With PBEsol+SOC, we obtain for NaCl-type TmS (001) (5.5 Å film) a surface energy of 0.73 J/m2.
With r²SCAN, we obtain for GaKS2 [No. 33] a calculated E_gap of 3.25 eV.
With MACE-MPA-0 (machine-learned potential), we obtain for Hf6Ta4AlGaC4 [Cm] an enthalpy of formation of -0.53 eV/atom.
With HISS, we obtain for a neutral interstitial C atom in ZnMgCaBa [No. 216] (32-atom cell) a N(E) within ~0.4 eV of EF of 0.691 states/eV per atom.
Calculations on the neutral C vacancy in CsBC4N4 [No. 15] (40-atom cell, from the pure elements) with optB88-vdW (remark: doubtful: it includes the strain energy of another functional's geometry) yield a formation energy E_f of 2.34 eV.
Calculations on Ir3Ru3W2 [No. 187] with r²SCAN+SOC yield a N(E) within ~0.4 eV of EF of 0.528 states/eV per atom.
With r²SCAN+D3(BJ), we obtain for 1T-TiSe2 [P-3m1] a calculated E_gap of 0.00 eV. In experiments on it, the band gap is 0.08 eV (1T, normal state (1x1x1), 300 K, ARPES).
With r²SCAN0, we obtain for the neutral O vacancy (site 1 of 4) in HCuTlSO5 [No. 11] (36-atom cell) (remark: doubtful: the run may have ended in a false, metastable or unconverged electronic or spin state) a calculated maximum gap around the Fermi energy of 2.733 eV and a calculated HOMO-LUMO gap of 2.733 eV.
Calculations on Pt4B (0001) [No. 166] (21.0 Å film) with vdW-DF3-opt2 yield a WF of 5.80 eV.
Calculations on the neutral Nb vacancy (next to 5 Nb and 3 Rh) in RhNb4 [No. 166] (35-atom cell, Nb-rich) with GGA-PBEsol yield a formation energy E_f of 2.53 eV.
Calculations on TiNb4 [C2/m] with r²SCAN yield a min. internuclear distance of 2.801 angstrom.
With MACE-MPA-0 (machine-learned potential), we obtain for NiCoMn6P8 [No. 8] a V/N of 11.4 Å³/atom.